AgZr2 (space group I4/mmm), on the lattice of CuZr2 by GGA-PBEsol → DOS near EF (about ±0.2 eV) 0.547 states/eV per atom, ⟨vF⟩ 4.621 10⁵ m/s
ZrSnS4 (space group P-4m2) by GGA-PBEsol (remark: doubtful) → DOS near EF (about ±0.2 eV) 0.118 states/eV per atom
Mn4C2AsCl (space group P-6m2, hexagonal) by LAK → DOS near EF (about ±0.2 eV) 0.470 states/eV per atom, near-EF spin polarization 21.07 %, maximum local spin moment 3.410 Bohr magnetons
PbGe3 (space group R3m, rhombohedral) by DFT-LDA → DOS near EF (about ±0.2 eV) 0.094 states/eV per atom, Voigt–Reuss–Hill shear modulus 35.24 GPa, aggregate Young's modulus Y (VRH) 87.48 GPa, elastic stiffness coefficient c11 106.6 GPa, elastic stiffness coefficient c12 33.78 GPa, elastic stiffness coefficient c13 27.45 GPa
LiAuSb (space group P4/nmm, tetragonal), (100) plane strained biaxially by -1% by SCAN → DOS near EF (about ±0.2 eV) 0.479 states/eV per atom
CaZn2Sb2 (space group P-3m1, trigonal), external pressure of 6 GPa by GGA-PBE (remark: doubtful) → DOS near EF (about ±0.2 eV) 0.044 states/eV per atom
CPb3 (space group P-4m2, tetragonal), (001) plane strained biaxially by +3% by GGA-PBE → DOS near EF (about ±0.2 eV) 0.546 states/eV per atom, ⟨vF⟩ 6.434 10⁵ m/s, mean in-plane normal stress in the tension-positive convention 1.504 GPa
Nb4WC2N3 (space group P-6m2) by RPBE → DOS near EF (about ±0.2 eV) 0.359 states/eV per atom
Sn2CSi2 (space group R3m, rhombohedral) by PW91 → DOS near EF (about ±0.2 eV) 0.193 states/eV per atom
manganese aluminum (space group Pm-3m, cubic) by GGA-PBEsol → DOS near EF (about ±0.2 eV) 1.000 states/eV per atom, ⟨vF⟩ 2.814 10⁵ m/s, near-EF spin polarization -82.87 %, maximum local spin moment 1.729 Bohr magnetons; vs observed: MnAl (τ, P4/mmm): ordered moment 1.94 μB (for Mn)
Au2PbCO (space group Amm2, orthorhombic), lattice fixed to that of Au2GeCO by GGA-PBEsol (remark: doubtful) → DOS near EF (about ±0.2 eV) 0.242 states/eV per atom
LaNi2 (space group P6/mmm, hexagonal) by DFT-LDA → DOS near EF (about ±0.2 eV) 1.100 states/eV per atom, ⟨vF⟩ 2.194 10⁵ m/s
lutecium (space group P63/mmc, hexagonal) by PW91 → DOS near EF (about ±0.2 eV) 1.684 states/eV per atom, ⟨vF⟩ 3.100 10⁵ m/s
SbTe4 (space group P4/mcc, tetragonal), lattice fixed to that of NbTe4 by GGA-PBE (remark: doubtful) → DOS near EF (about ±0.2 eV) 0.747 states/eV per atom
Sr2MgReS6 (space group Fm-3m), started as I4/mmm by GGA-PBEsol → DOS near EF (about ±0.2 eV) 0.646 states/eV per atom, ΔE (vs. Fm-3m phase) 0.00 meV/atom
AlInMnNi (space group P4/mmm, tetragonal), (001) plane strained biaxially by +2% by GGA-PBE → DOS near EF (about ±0.2 eV) 0.564 states/eV per atom, near-EF spin polarization -3.17 %, maximum local spin moment 2.898 Bohr magnetons, ΔE vs. the undeformed cell 3.793 meV/atom, mean in-plane normal stress in the tension-positive convention 2.198 GPa
Mn2STe (space group R-3m, rhombohedral), lattice fixed to that of Cd2STe by GGA-PBE → DOS near EF (about ±0.2 eV) 0.366 states/eV per atom, ⟨vF⟩ 3.067 10⁵ m/s, near-EF spin polarization -2.32 %, maximum local spin moment 4.397 Bohr magnetons
Pt2Mo-type VNi2 (space group Immm), -1.5% biaxial strain in the (100) plane, other dimensions held by r²SCAN (remark: doubtful: the average over energy may be far from the value at the Fermi level itself, and can even change the other way) → DOS near EF (about ±0.2 eV) 0.819 states/eV per atom
ferrite (elemental iron), (001) plane strained biaxially by +1% by revTPSS → DOS near EF (about ±0.2 eV) 0.917 states/eV per atom, ⟨vF⟩ 4.104 10⁵ m/s, near-EF spin polarization 46.71 %, maximum local spin moment 2.173 Bohr magnetons, ΔE vs. the undeformed cell 2.037 meV/atom, mean in-plane normal stress in the tension-positive convention 3.090 GPa; vs observed: unstrained Fe (Im-3m): ordered moment 2.2 μB (for Fe, neutron scattering)
GaAlNSb (space group Pmm2, orthorhombic) by GGA-PBE → DOS near EF (about ±0.2 eV) 0.329 states/eV per atom, ⟨vF⟩ 7.342 10⁵ m/s
MoWN2 (space group P-6m2, hexagonal), lattice fixed to that of CrWN2 by GGA-PBEsol → DOS near EF (about ±0.2 eV) 0.440 states/eV per atom, ⟨vF⟩ 7.264 10⁵ m/s
CuIn (space group R-3m, rhombohedral) by DFT-LDA → DOS near EF (about ±0.2 eV) 0.359 states/eV per atom, ⟨vF⟩ 12.09 10⁵ m/s
TaNbC2 (space group P-6m2, hexagonal), uniaxial strain ε = +3% along [11-20] by GGA-PBE → DOS near EF (about ±0.2 eV) 0.441 states/eV per atom, ⟨vF⟩ 5.986 10⁵ m/s, stress along the uniaxial loading direction (positive for tension) 2.817 GPa
B2 CoGa, under uniaxial strain of +1.6% in the [111] direction, other dimensions fixed by WC → DOS near EF (about ±0.2 eV) 0.645 states/eV per atom, ⟨vF⟩ 2.473 10⁵ m/s